Calculated properties

With HSE06, we obtain for SrSiTeO6 (P312) a computed lowest direct bandgap of 5.76 eV, a computed band gap with SOC of 5.57 eV, a density of 4.89 g/cm3 and a ΔE vs. competing phases of 14 meV atom⁻¹.
Calculations on Ag2HgGeSeS3 (Cm, No. 8) with HSE06 yield a computed lowest direct bandgap of 1.10 eV.
Calculations on NaBeSb (P63/mmc, No. 194) with HSE06 yield a computed lowest direct bandgap of 2.13 eV and a computed band gap with SOC of 1.27 eV.
Calculations on HfSnO4 (P2/c, No. 13) with HSE06 yield a computed lowest direct bandgap of 5.32 eV.
With HSE06, we obtain for wurtz-stannite AgCd2GaS4 a computed lowest direct bandgap of 2.25 eV. Experimentally, it has an optical gap of 2.15 eV (orthorhombic, 300 K).
Calculations on IrP3O9 (P-1, No. 2) with HSE06 yield a computed lowest direct bandgap of 4.28 eV and a computed band gap with SOC of 4.10 eV.
Calculations on ordered Hg0.5Cd0.5Se0.5S0.5 (R3m, No. 160) with HSE06+D3 yield a computed lowest direct bandgap of 0.74 eV, a density of 6.70 g/cm3 and a ΔE vs. competing phases of 23 meV atom⁻¹.
Calculations on cubic perovskite lead titanate with HSE06 yield a computed lowest direct bandgap of 2.73 eV, a computed band gap with SOC of 2.68 eV, a density of 8.34 g/cm3 and a ΔE vs. competing phases of 46 meV atom⁻¹. In experiments on PbTiO3 (tetragonal, P4mm), the density is 7.95 g/cm³ (single crystal, 293 K).
With HSE06, we obtain for ordered Sc0.25Ga0.75N (Cm, No. 8) a computed lowest direct bandgap of 3.44 eV and a computed band gap with SOC of 3.39 eV.
Calculations on LiH2SeI (Pmma, No. 51) with HSE06 yield a computed lowest direct bandgap of 4.57 eV.
Calculations on MgInI3 (Cmcm, No. 63) with HSE06 yield a computed lowest direct bandgap of 3.49 eV and a computed band gap with SOC of 3.00 eV.
Calculations on BiSiTe3 (P-31m, No. 162) with HSE06 yield a computed lowest direct bandgap of 1.30 eV. When BiSiTe3 (R-3) is measured, the band gap is 0.25 eV (infrared absorption edge).
With HSE06, we obtain for Ag3AsSe3 (R3c) a computed lowest direct bandgap of 1.78 eV.
Calculations on MgZrCl6 (P-31c) with HSE06 yield a computed lowest direct bandgap of 4.88 eV and a computed band gap with SOC of 4.83 eV.
With HSE06, we obtain for CaHgO2 (R-3m, No. 166) a computed lowest direct bandgap of 4.25 eV.
Calculations on BaPd2S4 (P21/m, No. 11) with HSE06 yield a computed lowest direct bandgap of 1.99 eV and a computed band gap with SOC of 1.79 eV.